Calculated properties

1. Er₅Ge₃C in P6₃/mcm: r²SCAN volume 21.5 Å³/atom
2. tetragonal lithium indate (LiInO$_{2}$) in I4$_{1}$/amd: HSE volume 10.9 Å³/atom
3. monoclinic Y$_{3}$Rh$_{7}$Ge$_{4}$ (yttrium rhodium germanide) in C2/m: r²SCAN volume 16.8 Å³/atom
4. orthorhombic Cu$_{4}$SeTe$_{5}$ in Pmmn: r²SCAN volume 24.0 Å³/atom
5. tetragonal BiI$_{2}$LaO$_{2}$ in P4mm: optB86b-vdW volume 25.4 Å³/atom
6. tetragonal intermetallic Ta$_{5}$Mo$_{3}$ in P4/mmm: r²SCAN volume 17.0 Å³/atom
7. tetragonal Rb$_{2}$MgBr$_{4}$ (rubidium magnesium bromide) in I4/mmm: r2SCAN+rVV10 volume 33.4 Å³/atom
8. rhombohedral bismuth sulphide (Bi$_{2}$S$_{3}$) in R$\bar{3}$m: r2SCAN+rVV10 volume 26.2 Å³/atom; vs lab value: Bi2S3 (Pnma): volume 24.91 Å³/atom (diffraction)
9. orthorhombic Mg$_{3}$S$_{2}$Se in Cmc2$_{1}$: HSE volume 23.8 Å³/atom
10. antifluorite sodium monosulfide in Fm$\bar{3}$m: r²SCAN volume 22.9 Å³/atom; vs lab value: volume 23.39 Å³/atom (diffraction)
11. Ca2Pt8P in P-6m2: r²SCAN volume 18.0 Å³/atom
12. hexagonal SrNiP (strontium nickel phosphide) in P$\bar{6}$m2: r²SCAN volume 19.8 Å³/atom
13. rhombohedral intermetallic La$_{2}$Zn$_{17}$ in R$\bar{3}$m: r²SCAN volume 16.3 Å³/atom; vs lab value: volume 16.89 Å³/atom (diffraction)
14. BiRuSe in P21/c: r2SCAN+rVV10 volume 20.9 Å³/atom
15. Fe11Ga13O32 in P-1: r2SCAN+U volume 10.5 Å³/atom
16. monoclinic RbBiO$_{2}$ (rubidium bismuth oxide) in C2/c: HSE06+D3 volume 19.9 Å³/atom